Relaxed structures from a DFT study of interstitial Ta in BaTiO3 (R3m)

They can include metastable forms and reference structures, such as a clean host or a free molecule. Learned potentials proposed many of the starting structures, and made any amorphous part.

A periodic cell (Ba12O36TaTi12, charge +3), relaxed in r2SCAN with forces of up to 0.14 eV/Å left:
61
Lattice="-5.6797 6.5584 -4.6628 2.8399 8.198 4.6628 5.6797 6.5584 -4.6628" pbc="T T T"
O -2.877 9.797 -6.852
Ba 0.074 9.82 -6.874
O 2.883 9.769 -6.888
O -1.427 12.319 -6.757
O 1.387 12.32 -6.81
O -0.036 14.729 -6.815
O 1.382 17.255 -6.793
Ti -2.87 8.148 -5.763
Ti 2.787 8.201 -5.786
Ti 0.079 13.145 -5.726
Ba 2.772 11.438 -4.665
O 4.165 13.939 -4.734
Ba 0.015 6.538 -4.638
O -1.4 9.041 -4.562
O -2.762 6.537 -4.539
O -4.247 9.025 -4.487
O 1.4 9.049 -4.548
O 4.307 9.005 -4.549
Ba -2.895 11.477 -4.478
O -0.016 11.47 -4.502
O 1.363 13.973 -4.519
O 2.819 16.383 -4.52
Ba -5.389 6.658 -4.408
O 2.924 6.741 -4.358
O -1.509 13.934 -4.418
O 1.668 18.881 -4.333
Ti -0.043 9.816 -3.54
Ti 5.627 9.78 -3.504
Ti 2.691 14.843 -3.438
Ta 2.871 4.931 -3.153
Ba 5.306 12.952 -2.863
O -1.409 5.716 -2.262
Ba -2.864 8.211 -2.259
O -0.022 8.179 -2.275
O 2.747 13.066 -2.261
Ba -0.046 3.21 -2.211
O 1.339 5.71 -2.238
Ba 2.825 8.254 -2.193
O 1.388 10.646 -2.185
O 4.173 10.636 -2.226
O -1.476 10.687 -2.195
Ba -0.068 13.112 -2.249
O 4.25 15.529 -2.195
O 1.413 15.577 -2.243
O -1.41 15.591 -2.118
Ti -0.12 6.603 -1.28
Ti 2.711 11.458 -1.257
Ti -2.855 11.388 -1.134
Ti 6.528 13.594 -0.802
O 4.766 12.565 -0.164
O -0.033 4.795 0.029
O 1.415 7.391 0.092
Ba -0.036 9.801 0.07
Ba 5.602 9.861 0.06
O -1.289 12.3 0.143
O 1.522 12.291 0.127
O 2.803 9.825 0.223
Ti 0.076 13.044 1.141
Ti 2.771 8.176 1.163
O 1.289 8.758 2.644
O 2.593 6.567 2.662

A periodic cell (Ba12O36TaTi12, charge +5), relaxed in r2SCAN with forces of up to 0.14 eV/Å left:
61
Lattice="-5.6797 6.5584 -4.6628 2.8399 8.198 4.6628 5.6797 6.5584 -4.6628" pbc="T T T"
O 2.885 9.743 -6.89
O -2.866 9.806 -6.885
Ba 0.062 9.832 -6.871
O 1.353 12.329 -6.78
O -0.041 14.732 -6.803
O -1.467 12.3 -6.706
O 1.39 17.299 -6.747
Ti 2.738 8.243 -5.798
Ti -2.885 8.106 -5.727
Ti 0.05 13.162 -5.733
O 4.151 13.938 -4.755
Ba 2.751 11.44 -4.675
O -1.393 9.038 -4.564
O 1.431 8.979 -4.557
O 4.311 9.008 -4.551
O -2.747 6.55 -4.548
O -4.22 9.039 -4.501
O -0.012 11.438 -4.481
O 1.354 13.986 -4.506
O 2.797 16.414 -4.494
O 3.145 6.642 -4.373
Ba -5.368 6.686 -4.36
Ba -2.908 11.481 -4.425
O 1.695 19.056 -4.326
Ti -0.072 9.824 -3.546
Ti 5.599 9.801 -3.521
Ti 2.639 14.825 -3.421
Ta 2.836 4.91 -3.092
Ba 5.238 12.951 -2.862
O -1.418 5.703 -2.267
O 1.348 5.696 -2.271
Ba -2.88 8.207 -2.253
O -0.021 8.153 -2.279
Ba -0.091 13.109 -2.253
O 2.721 13.068 -2.258
Ba -0.061 3.188 -2.201
Ba 2.823 8.24 -2.217
O 1.368 10.623 -2.197
O 4.157 10.64 -2.234
O -1.483 10.662 -2.187
O 4.271 15.524 -2.182
O 1.407 15.59 -2.236
O -1.399 15.601 -2.11
Ti -0.168 6.635 -1.27
Ti 2.679 11.416 -1.282
Ti -2.826 11.328 -1.101
Ti 6.683 13.631 -0.92
O 4.919 12.634 -0.197
O -0.022 4.787 0.032
Ba 2.857 14.725 0.018
O 1.404 7.386 0.09
Ba -0.045 9.788 0.074
Ba 5.581 9.863 0.054
O -1.29 12.305 0.145
O 1.504 12.289 0.127
O 4.165 7.383 0.242
O 2.792 9.838 0.192
Ti 2.758 8.185 1.126
Ti 0.101 13.03 1.119
O 1.293 8.725 2.641
O 2.576 6.586 2.664

A periodic cell (Ba26O78TaTi26, charge +5), relaxed in r2SCAN with forces of up to 0.11 eV/Å left:
131
Lattice="-2.8399 11.4772 -4.6628 -8.5196 -1.6396 -9.3255 -5.6797 6.5584 9.3255" pbc="T T T"
O -9.908 4.094 -11.548
O -9.975 9.048 -11.505
Ti -11.273 9.91 -10.44
Ba -8.588 8.137 -9.391
O -8.51 3.288 -9.224
O -9.982 5.746 -9.204
O -11.366 8.166 -9.172
O -12.807 10.685 -9.186
O -9.975 10.681 -9.214
O -14.201 13.106 -9.205
Ti -8.521 1.7 -8.23
Ti -11.393 6.531 -8.234
Ti -8.618 11.549 -8.195
Ba -6.067 9.618 -7.569
Ba -8.549 4.896 -6.975
O -7.157 7.328 -6.964
Ba -11.396 9.836 -6.954
O -9.972 2.491 -6.885
O -7.079 2.498 -6.872
O -11.398 4.889 -6.867
O -5.665 4.906 -6.912
O -9.969 7.349 -6.884
O -8.578 9.759 -6.933
O -12.748 12.311 -6.881
O -9.928 12.285 -6.925
O -8.525 -0.027 -6.845
Ti -8.656 8.126 -5.955
Ti -11.377 3.281 -5.898
Ti -5.688 3.282 -5.91
Ti -11.394 13.122 -5.909
Ti -4.673 10.405 -5.617
O -6.438 9.383 -4.893
O -4.375 -0.805 -4.734
Ba -5.684 6.548 -4.66
Ba -8.534 11.455 -4.662
Ba -8.545 1.69 -4.647
O -7.111 4.147 -4.563
O -9.906 4.157 -4.559
Ba -11.405 6.531 -4.626
O -8.46 6.609 -4.567
O -9.861 9.009 -4.565
Ba -14.164 11.449 -4.638
O -11.318 11.416 -4.57
O -12.729 13.917 -4.583
O -9.855 13.936 -4.57
O -15.504 13.953 -4.581
O -5.698 1.624 -4.543
O -4.22 4.136 -4.545
O -12.72 9.009 -4.548
O -3.979 9.248 -4.37
O -5.349 11.59 -4.384
Ti -8.511 4.94 -3.589
Ti -2.835 4.898 -3.552
Ti -11.349 9.817 -3.572
Ti -14.123 14.704 -3.586
Ta -5.662 9.842 -3.122
Ba -11.352 3.295 -2.315
Ba -5.707 3.28 -2.328
O -9.94 5.761 -2.252
Ba -14.179 8.178 -2.294
Ba -8.573 8.155 -2.266
O -5.699 8.17 -2.276
O -7.131 10.644 -2.276
Ba -11.366 13.081 -2.334
O -12.73 15.557 -2.293
O -4.222 0.775 -2.2
O -8.506 3.239 -2.241
O -2.818 3.217 -2.249
O -12.754 5.746 -2.176
O -7.056 5.76 -2.217
O -4.271 5.751 -2.214
O -11.329 8.168 -2.246
Ba -2.741 8.162 -2.244
O -12.784 10.634 -2.246
O -9.886 10.669 -2.211
O -14.17 13.07 -2.243
O -8.509 13.096 -2.229
Ba -5.662 13.208 -2.246
O -4.273 10.656 -2.085
Ti -11.314 6.563 -1.257
Ti -14.176 11.416 -1.252
Ti -2.941 1.746 -1.16
Ti -5.663 6.4 -1.135
Ti -8.645 11.531 -1.121
Ba -8.515 4.912 -0.032
Ba -2.828 4.928 0.039
Ba -11.351 9.795 0.013
O -11.372 14.581 -0.026
Ba -8.55 14.748 0.036
O -4.222 2.421 0.092
O -1.352 2.53 0.083
O -11.268 4.89 0.112
O -5.649 4.894 0.074
O -9.884 7.405 0.076
O -7.095 7.401 0.096
O -4.26 7.394 0.091
O -12.763 7.46 0.132
O -8.485 9.823 0.094
O -12.754 12.237 0.089
O -9.924 12.262 0.096
O -7.07 12.309 0.1
Ba -13.844 5.114 0.231
Ba -5.676 9.84 0.195
Ti -8.494 8.198 1.074
Ti -11.454 13.02 1.108
Ti -5.68 13.125 1.084
Ti -5.738 3.24 1.17
Ba -11.323 6.597 2.348
O -7.084 4.089 2.358
O -4.242 4.111 2.447
O -8.504 6.516 2.368
Ba -5.682 6.556 2.37
O -9.967 9.032 2.447
Ba -8.522 11.447 2.362
O -7.134 13.991 2.424
O -7.093 9.02 2.472
O -4.322 9.015 2.482
O -5.704 11.444 2.472
O -9.925 14.002 2.504
O -8.783 16.442 2.63
Ti -8.54 4.931 3.297
Ti -5.703 9.838 3.46
Ti -8.466 14.62 3.497
O -7.107 5.723 4.731
Ba -8.55 8.18 4.671
O -4.34 5.717 4.845
O -7.126 10.682 4.795
O -8.515 13.143 4.774
O -5.752 8.145 4.864
Ti -5.729 6.53 5.77
O -7.208 7.108 7.289

A periodic cell (Ba26O78TaTi26, charge +4, atomic moments summing to 0.9 μB), relaxed in r2SCAN:
131
Lattice="-2.8399 11.4772 -4.6628 -8.5196 -1.6396 -9.3255 -5.6797 6.5584 9.3255" pbc="T T T"
O -9.934 4.111 -11.547
O -9.971 9.04 -11.429
Ti -11.35 9.865 -10.402
Ba -8.588 8.149 -9.325
O -7.202 10.669 -9.292
O -8.552 3.288 -9.217
O -9.998 5.761 -9.213
O -11.403 8.181 -9.181
O -12.836 10.654 -9.188
O -9.99 10.675 -9.176
Ti -8.56 1.721 -8.204
Ti -11.399 6.536 -8.216
Ti -8.628 11.527 -8.197
Ba -6.14 9.572 -7.287
Ba -8.564 4.915 -6.962
O -9.979 2.485 -6.884
O -7.107 2.502 -6.866
O -11.399 4.886 -6.882
O -5.683 4.895 -6.898
O -7.197 7.303 -6.901
O -9.987 7.357 -6.862
Ba -11.409 9.829 -6.936
O -8.63 9.768 -6.873
O -12.774 12.308 -6.875
O -9.963 12.303 -6.896
O -8.536 -0.015 -6.777
Ti -11.396 3.277 -5.898
Ti -5.716 3.279 -5.898
Ti -11.417 13.104 -5.897
Ti -8.659 8.135 -5.849
Ti -4.226 10.7 -5.822
Ba -8.572 1.67 -4.633
Ba -11.404 6.543 -4.631
Ba -5.735 6.517 -4.641
O -7.067 9.04 -4.556
O -4.244 9.149 -4.627
Ba -14.203 11.44 -4.63
O -11.365 11.428 -4.551
O -5.582 11.446 -4.633
Ba -8.592 11.461 -4.641
O -12.772 13.908 -4.556
O -5.726 1.615 -4.543
O -9.949 4.118 -4.543
O -7.149 4.129 -4.547
O -4.256 4.126 -4.532
O -8.558 6.543 -4.547
O -12.781 9.017 -4.536
O -9.977 8.994 -4.545
O -15.569 13.969 -4.52
O -9.894 13.952 -4.543
Ti -8.569 4.906 -3.564
Ti -11.404 9.809 -3.557
Ti -2.869 4.867 -3.531
Ti -14.138 14.677 -3.544
Ta -5.753 9.802 -3.341
Ba -11.397 3.284 -2.289
Ba -5.754 3.287 -2.316
Ba -14.214 8.164 -2.28
Ba -8.574 8.168 -2.283
O -5.662 8.21 -2.263
Ba -2.81 8.193 -2.271
O -7.09 10.682 -2.264
Ba -11.382 13.087 -2.307
Ba -5.681 13.16 -2.275
O -4.252 0.828 -2.216
O -8.545 3.247 -2.213
O -2.867 3.267 -2.227
O -12.754 5.756 -2.179
O -9.962 5.754 -2.228
O -7.076 5.774 -2.209
O -4.3 5.764 -2.211
O -11.359 8.175 -2.224
O -12.816 10.644 -2.223
O -9.897 10.672 -2.213
O -4.272 10.664 -2.23
O -14.189 13.084 -2.225
O -8.524 13.098 -2.225
O -12.739 15.556 -2.229
Ti -5.69 6.441 -1.156
Ti -11.336 6.561 -1.244
Ti -14.215 11.433 -1.238
Ti -8.631 11.52 -1.15
Ti -3.017 1.753 -1.147
Ba -8.542 4.918 0.007
Ba -2.859 4.939 0.041
Ba -11.372 9.801 0.022
Ba -8.562 14.752 0.048
O -4.253 2.437 0.086
O -1.385 2.489 0.129
O -11.266 4.884 0.148
O -5.679 4.902 0.085
O -9.908 7.4 0.108
O -7.122 7.4 0.104
O -4.268 7.396 0.109
O -8.512 9.817 0.094
Ba -5.699 9.835 0.101
O -12.767 12.253 0.103
O -9.947 12.264 0.089
O -7.098 12.306 0.113
O -11.38 14.628 0.06
O -5.71 14.725 0.118
O -12.781 7.481 0.156
Ba -13.759 5.168 0.447
Ti -8.521 8.203 1.086
Ti -11.438 13.029 1.108
Ti -5.719 13.113 1.094
Ti -5.78 3.277 1.191
Ba -5.705 6.561 2.341
O -7.097 4.09 2.403
O -4.252 4.105 2.437
O -8.522 6.505 2.428
Ba -11.318 6.599 2.398
Ba -8.541 11.425 2.36
O -7.142 13.952 2.449
O -9.988 9.027 2.46
O -7.112 9.02 2.459
O -4.33 9.023 2.461
O -5.723 11.445 2.463
O -9.923 13.951 2.46
O -8.576 16.429 2.485
Ti -8.566 4.929 3.404
Ti -5.714 9.833 3.432
Ti -8.522 14.572 3.501
Ba -8.559 8.175 4.694
O -7.107 5.731 4.775
O -4.304 5.739 4.769
O -5.718 8.172 4.783
O -7.168 10.675 4.8
O -8.55 13.138 4.766
Ti -5.681 6.565 5.684
O -7.113 7.332 7.136

A periodic cell (Ba12O36TaTi12, charge +5), relaxed in HSE06 with forces of up to 0.12 eV/Å left:
61
Lattice="-5.6797 6.5584 -4.6628 2.8399 8.198 4.6628 5.6797 6.5584 -4.6628" pbc="T T T"
O 2.906 9.721 -6.88
O -2.861 9.808 -6.89
Ba 0.08 9.842 -6.889
O 1.317 12.353 -6.753
O -0.06 14.711 -6.786
O -1.481 12.298 -6.678
O 1.399 17.291 -6.715
Ti 2.732 8.232 -5.833
Ti 0.033 13.171 -5.762
Ba 2.747 11.44 -4.698
O 4.14 13.939 -4.743
O -1.376 9.046 -4.56
O 1.434 8.983 -4.558
O -2.729 6.547 -4.545
O -4.229 9.042 -4.474
O 4.335 9.018 -4.538
O -0.006 11.423 -4.464
O 1.341 14.007 -4.495
O 2.79 16.406 -4.48
O 3.184 6.637 -4.361
Ba -5.331 6.694 -4.361
Ba -2.913 11.47 -4.421
O 1.712 19.094 -4.316
Ti -0.054 9.821 -3.592
Ti 5.603 9.801 -3.558
Ti 2.608 14.826 -3.472
Ta 2.838 4.917 -3.084
Ba 5.215 12.952 -2.858
O -1.413 5.707 -2.252
O 1.343 5.695 -2.279
O -0.035 8.133 -2.273
Ba -2.879 8.206 -2.268
Ba -0.105 13.101 -2.275
O 2.717 13.051 -2.263
Ba -0.057 3.176 -2.188
Ba 2.821 8.245 -2.234
O 1.362 10.619 -2.188
O -1.514 10.673 -2.172
O 4.134 10.65 -2.22
O 4.293 15.536 -2.16
O 1.414 15.589 -2.231
O -1.357 15.617 -2.075
Ti -0.186 6.642 -1.287
Ti 2.664 11.418 -1.322
Ti -2.849 11.323 -1.118
Ti -0.018 16.289 -1.099
Ti 6.69 13.637 -0.905
O 4.968 12.658 -0.207
Ba 5.545 9.861 0.037
Ba 2.862 14.729 -0.003
O -0.025 4.785 0.062
O 1.39 7.383 0.098
Ba -0.055 9.787 0.057
O 1.525 12.296 0.131
O 2.772 9.812 0.216
O -1.246 12.317 0.166
O 4.135 7.382 0.274
Ti 2.719 8.169 1.099
Ti 0.141 13.031 1.07
O 2.562 6.575 2.686
O 1.296 8.713 2.662

A periodic cell (Ba12O36TaTi12, charge +4, net moment 1 μB), relaxed in HSE06 with forces of up to 0.11 eV/Å left:
61
Lattice="-5.6797 6.5584 -4.6628 2.8399 8.198 4.6628 5.6797 6.5584 -4.6628" pbc="T T T"
O -2.794 9.849 -6.884
O 2.864 9.797 -6.852
Ba -0.005 9.882 -6.929
O -1.429 12.312 -6.827
O -0.016 14.714 -6.759
O 1.441 17.251 -6.797
O 1.355 12.337 -6.697
Ti 2.653 8.271 -5.81
Ti -0.048 13.13 -5.761
Ba -0.034 6.534 -4.621
O 2.937 6.511 -4.599
O 1.43 9.002 -4.569
Ba 2.754 11.466 -4.633
O 4.186 13.935 -4.639
O -2.725 6.568 -4.53
O 4.328 8.981 -4.502
O -4.224 9.057 -4.492
O -1.36 9.055 -4.515
O -0.027 11.438 -4.454
O -1.477 13.931 -4.481
O 1.379 13.993 -4.461
O 2.792 16.408 -4.519
Ba -5.215 6.741 -4.169
Ti 5.612 9.819 -3.563
Ti -0.089 9.859 -3.526
Ti 2.639 14.791 -3.47
Ta 2.737 4.866 -3.315
Ba 5.189 12.891 -2.602
Ba 2.825 8.208 -2.298
Ba -0.042 3.187 -2.217
O -1.384 5.716 -2.21
O 1.423 5.741 -2.235
O -0.019 8.129 -2.214
Ba -2.836 8.19 -2.23
O -1.478 10.647 -2.168
O 1.391 10.623 -2.16
O 4.148 10.628 -2.205
Ba -0.081 13.095 -2.23
O 2.72 13.06 -2.2
O 1.44 15.608 -2.221
O 4.288 15.597 -2.187
O -2.897 13.138 -2.123
O -1.317 15.629 -2.115
Ti -0.152 6.62 -1.211
Ti 2.708 11.4 -1.218
Ti -2.879 11.298 -1.143
Ti 7.129 13.963 -1.107
Ti -0.002 16.307 -1.124
Ba 5.586 9.828 0.031
O -0.028 4.814 0.112
Ba 2.777 4.903 0.132
O 1.422 7.367 0.127
Ba -0.054 9.779 0.081
O 2.797 9.792 0.14
O 7.13 12.432 0.09
O -1.325 12.348 0.215
O 1.414 12.256 0.155
O 4.301 12.307 0.156
Ti 2.779 8.175 1.021
Ti 0.096 12.987 1.146
O 1.417 8.937 2.5

A periodic cell (Ba12O36TaTi12, charge +3), relaxed in HSE06 with forces of up to 0.11 eV/Å left:
61
Lattice="-5.6797 6.5584 -4.6628 2.8399 8.198 4.6628 5.6797 6.5584 -4.6628" pbc="T T T"
Ba 0.011 9.818 -6.932
O -2.788 9.862 -6.888
O 2.815 9.911 -6.918
O -0.02 14.751 -6.889
O -1.393 12.271 -6.814
O 1.356 12.357 -6.79
O 1.391 17.209 -6.832
Ti -0.03 13.021 -5.775
Ti 2.864 8.398 -5.629
Ba -0.001 6.535 -4.632
O -2.78 6.593 -4.552
Ba 2.759 11.47 -4.642
O 4.159 13.912 -4.588
O -4.274 8.999 -4.518
O -1.396 9.09 -4.498
O 1.332 9.091 -4.529
O 4.281 9.056 -4.489
O -0.024 11.513 -4.514
O 1.388 13.987 -4.508
Ba -5.406 6.546 -4.432
O 2.805 16.38 -4.449
O 2.908 6.693 -4.305
Ti 2.717 14.711 -3.563
Ti 5.732 9.635 -3.502
Ti -0.045 9.809 -3.522
Ta 2.78 4.863 -3.34
Ba 5.303 12.591 -2.649
Ba -2.842 8.204 -2.258
Ba -0.062 13.088 -2.264
Ba 0.002 3.261 -2.246
O -1.387 5.766 -2.231
O 1.414 5.774 -2.184
O -0.046 8.18 -2.197
Ba 2.804 8.229 -2.183
O 1.329 10.651 -2.151
O -1.564 10.777 -2.168
O 2.749 13.035 -2.219
O -1.252 15.597 -2.172
O 1.513 15.595 -2.163
O 4.074 10.594 -2.143
O 4.709 15.291 -2.044
Ti 6.367 14.409 -1.339
Ti -0.111 6.563 -1.228
Ti 2.673 11.417 -1.195
Ti -2.925 11.502 -1.214
Ti 0.058 16.238 -1.141
O -0.02 4.816 0.029
Ba 5.606 9.8 0.042
O 6.976 12.543 0.012
Ba 2.787 4.917 0.118
Ba -0.081 9.792 0.108
O 1.37 12.297 0.134
O 1.384 7.429 0.214
O 4.193 7.388 0.157
O 2.795 9.817 0.162
O -1.413 12.358 0.167
O 4.264 12.385 0.163
Ti 2.794 8.192 1.098
Ti 0.029 12.983 1.166
O 2.612 6.65 2.552
O 1.668 9.173 2.552

A periodic cell (Ba12O36TaTi12, charge +3), relaxed in HSE06 with forces of up to 0.18 eV/Å left:
61
Lattice="-5.6797 6.5584 -4.6628 2.8399 8.198 4.6628 5.6797 6.5584 -4.6628" pbc="T T T"
Ba 0.009 9.825 -6.932
O -2.787 9.864 -6.886
O 2.816 9.926 -6.919
O -0.027 14.76 -6.892
O -1.398 12.272 -6.803
O 1.351 12.365 -6.78
O 1.389 17.215 -6.831
Ti -0.036 13.025 -5.77
Ti 2.837 8.412 -5.64
Ba 0.012 6.532 -4.64
O -2.773 6.603 -4.555
Ba 2.751 11.478 -4.64
O 4.157 13.912 -4.59
O -4.282 9.004 -4.516
O 4.272 9.046 -4.502
O -1.402 9.092 -4.496
O 1.325 9.098 -4.522
O -0.031 11.519 -4.506
O 1.384 13.993 -4.506
Ba -5.397 6.557 -4.412
O 2.809 16.377 -4.446
O 2.924 6.661 -4.321
Ti 2.712 14.72 -3.559
Ti 5.718 9.642 -3.506
Ti -0.053 9.814 -3.518
Ta 2.774 4.864 -3.336
Ba 5.286 12.602 -2.649
Ba -2.844 8.206 -2.254
Ba -0.061 13.093 -2.259
Ba -0.003 3.254 -2.243
O -1.392 5.769 -2.235
O 1.411 5.772 -2.193
O -0.049 8.177 -2.193
Ba 2.801 8.227 -2.199
O 4.067 10.592 -2.152
O -1.567 10.774 -2.167
O 2.745 13.034 -2.221
O -1.247 15.597 -2.177
O 1.52 15.6 -2.163
O 1.322 10.651 -2.148
O 4.724 15.303 -2.035
Ti 6.453 14.346 -1.326
Ti -0.12 6.563 -1.23
Ti 2.67 11.412 -1.198
Ti -2.928 11.502 -1.211
Ti 0.062 16.236 -1.137
O -0.029 4.819 0.026
Ba 5.603 9.805 0.039
O 6.994 12.532 0.023
Ba 2.773 4.917 0.116
Ba -0.078 9.784 0.112
O 1.377 12.297 0.132
O 1.391 7.422 0.208
O 4.192 7.391 0.157
O 2.792 9.818 0.156
O -1.404 12.363 0.168
O 4.271 12.372 0.159
Ti 2.799 8.196 1.09
Ti 0.035 12.982 1.167
O 1.679 9.146 2.541
O 2.614 6.65 2.56

A periodic cell (Ba12O36TaTi12, charge +3), relaxed in HSE06:
61
Lattice="-5.6797 6.5584 -4.6628 2.8399 8.198 4.6628 5.6797 6.5584 -4.6628" pbc="T T T"
O 2.905 9.745 -6.864
Ba 0.092 9.825 -6.898
O -2.876 9.796 -6.83
O 1.359 12.352 -6.782
O -0.04 14.714 -6.794
O 1.389 17.259 -6.765
O -1.422 12.326 -6.744
Ti 0.073 13.16 -5.772
Ba 2.774 11.43 -4.689
O 4.154 13.939 -4.706
O -2.753 6.533 -4.527
O -4.255 9.016 -4.461
O 4.327 9.007 -4.525
O -1.383 9.051 -4.548
O 1.389 9.061 -4.538
Ba -2.886 11.463 -4.481
O -0.01 11.46 -4.486
O 1.358 13.984 -4.506
O 2.813 16.356 -4.501
Ba -5.382 6.649 -4.433
O 2.917 6.736 -4.356
O 1.655 18.862 -4.32
Ti -0.032 9.833 -3.59
Ti 5.63 9.777 -3.546
Ti 2.678 14.839 -3.505
Ta 2.885 4.941 -3.169
Ba 5.295 12.958 -2.868
Ba -2.847 8.222 -2.277
O -0.024 8.159 -2.259
O 2.752 13.049 -2.255
Ba -0.077 13.103 -2.276
Ba -0.044 3.205 -2.21
O -1.399 5.725 -2.241
O 1.342 5.707 -2.217
Ba 2.825 8.261 -2.22
O 4.157 10.646 -2.215
O -1.504 10.697 -2.171
O 1.396 10.654 -2.168
O 4.268 15.542 -2.177
O 1.412 15.58 -2.231
O -1.368 15.605 -2.084
Ti -0.114 6.614 -1.317
Ti 2.725 11.465 -1.296
Ti -2.886 11.407 -1.164
Ti -0.002 16.34 -1.154
Ti 5.632 16.375 -1.175
Ti 6.483 13.56 -0.784
O 4.742 12.55 -0.136
Ba -0.046 9.819 0.044
Ba 2.869 14.744 0.006
O -0.028 4.78 0.066
O 1.403 7.392 0.109
Ba 5.576 9.864 0.05
O 1.523 12.308 0.141
O -1.254 12.319 0.176
O 4.139 7.379 0.273
O 2.787 9.8 0.25
Ti 2.738 8.163 1.134
Ti 0.12 13.055 1.083
O 2.6 6.553 2.679
O 1.287 8.777 2.66

A periodic cell (Ba12O36TaTi12, charge +5), relaxed in DD-RSH-CAM with forces of up to 0.17 eV/Å left:
61
Lattice="-5.6797 6.5584 -4.6628 2.8399 8.198 4.6628 5.6797 6.5584 -4.6628" pbc="T T T"
O 2.919 9.718 -6.883
O -2.852 9.817 -6.887
Ba 0.089 9.848 -6.899
O -0.072 14.712 -6.783
O -1.482 12.305 -6.668
O 1.298 12.372 -6.733
O 1.394 17.281 -6.707
Ti 2.742 8.236 -5.835
Ti 0.023 13.18 -5.755
O 4.153 13.923 -4.757
Ba 2.749 11.441 -4.714
O -1.371 9.047 -4.558
O 1.434 8.992 -4.566
O -2.713 6.546 -4.546
O -4.236 9.043 -4.462
O 4.335 9.021 -4.538
O -0.011 11.414 -4.461
O 1.33 14.017 -4.493
O 2.785 16.4 -4.481
O 3.202 6.645 -4.356
Ba -5.317 6.689 -4.359
Ba -2.916 11.462 -4.415
O 1.728 19.101 -4.314
Ti -0.043 9.82 -3.595
Ti 5.606 9.79 -3.561
Ti 2.594 14.83 -3.477
Ta 2.857 4.923 -3.072
Ba 5.206 12.948 -2.864
O -1.402 5.698 -2.261
O 1.356 5.69 -2.281
O -0.032 8.123 -2.279
Ba -2.875 8.207 -2.267
O 2.709 13.044 -2.276
Ba -0.127 13.106 -2.277
Ba -0.048 3.171 -2.184
Ba 2.822 8.249 -2.239
O 1.343 10.614 -2.201
O -1.53 10.679 -2.165
O 4.112 10.66 -2.207
O 4.303 15.545 -2.154
O 1.423 15.588 -2.234
O -1.332 15.634 -2.057
Ti -0.179 6.641 -1.295
Ti 2.636 11.42 -1.343
Ti -2.864 11.319 -1.12
Ti 0.012 16.294 -1.098
Ti 6.684 13.637 -0.895
O 5.011 12.679 -0.203
Ba 5.522 9.859 0.039
Ba 2.876 14.735 -0.006
O -0.028 4.774 0.077
O 1.374 7.374 0.093
Ba -0.074 9.789 0.05
O 1.539 12.29 0.115
O 2.744 9.791 0.222
O -1.223 12.327 0.182
O 4.112 7.382 0.284
Ti 2.688 8.161 1.091
Ti 0.175 13.034 1.058
O 2.541 6.56 2.687
O 1.288 8.703 2.661

A periodic cell (Ba12O36TaTi12, charge +4, net moment 1 μB), relaxed in DD-RSH-CAM:
61
Lattice="-5.6797 6.5584 -4.6628 2.8399 8.198 4.6628 5.6797 6.5584 -4.6628" pbc="T T T"
O 2.875 9.798 -6.858
O -2.788 9.856 -6.878
Ba 0.003 9.888 -6.933
O -1.43 12.317 -6.818
O -0.029 14.712 -6.756
O 1.439 17.245 -6.792
O 1.336 12.347 -6.679
Ti 2.657 8.28 -5.816
Ti -0.059 13.136 -5.756
Ba -0.021 6.535 -4.625
O 2.939 6.509 -4.605
O 1.431 9.006 -4.577
Ba 2.748 11.467 -4.641
O 4.189 13.928 -4.645
O -2.711 6.569 -4.53
O 4.33 8.985 -4.502
O -4.233 9.061 -4.481
O -1.357 9.057 -4.513
O -1.49 13.932 -4.476
O 1.378 14.004 -4.453
O 2.789 16.406 -4.523
O -0.036 11.43 -4.448
Ba -5.198 6.739 -4.167
Ti 5.613 9.816 -3.565
Ti -0.085 9.858 -3.527
Ti 2.637 14.797 -3.475
Ta 2.739 4.864 -3.309
Ba 5.184 12.893 -2.604
Ba 2.82 8.208 -2.306
Ba -0.036 3.172 -2.218
O -1.377 5.712 -2.21
O 1.425 5.736 -2.236
O -0.022 8.12 -2.215
Ba -2.837 8.185 -2.23
O -1.488 10.647 -2.17
O 1.386 10.624 -2.166
O 4.137 10.633 -2.198
Ba -0.092 13.1 -2.231
O 2.718 13.052 -2.2
O 1.449 15.609 -2.22
O 4.296 15.608 -2.187
O -2.914 13.129 -2.125
O -1.296 15.64 -2.097
Ti -0.146 6.619 -1.218
Ti -2.886 11.294 -1.151
Ti 2.697 11.397 -1.225
Ti 7.127 13.964 -1.1
Ti 0.024 16.31 -1.128
Ba 5.573 9.83 0.036
O -0.034 4.81 0.119
Ba 2.77 4.9 0.135
O 1.415 7.366 0.119
Ba -0.063 9.78 0.071
O 2.786 9.78 0.137
O 1.425 12.253 0.149
O 7.137 12.437 0.087
O 4.312 12.309 0.167
O -1.302 12.358 0.227
Ti 2.759 8.169 1.012
Ti 0.122 12.988 1.141
O 1.414 8.926 2.493
